Calculated properties

Task: estimate the DFT (PBEsol) result for CaGeO3 perovskite (Pnma).
Answer: enthalpy of formation -2.35 eV per atom
Measurements on CaGeO3 (P-1) find a formation enthalpy of -1280 kJ/mol (298 K, thermochemical tables).